DFT results

formula & symmetry & method & result & experiment \\
\hline
ScHfZnGa & P4mm & r2SCAN & atomic volume 18 A^3/atom & - \\
K2CdCl2Br2 & I4/mmm & PBEsol & lowest q = 0 optical phonon frequency ν_opt (minus sign if imaginary) 29.09 cm⁻¹; ⟨ε∞⟩ 3.088; n_avg (long-wavelength limit, mean over directions) 1.757; Δn (ne − no) 0.008 & - \\
antimony(III,V) oxide & C2/m & PBEsol & calculated Eg (direct) 2.212 eV & SbO2 (Pna21): band gap 3.26 eV (powder, UV-vis absorption at room temperature) \\
Pt5Zn3 & R-3m & LDA & average DOS within approximately ±0.2 eV of the Fermi level 0.437 states/eV per atom & - \\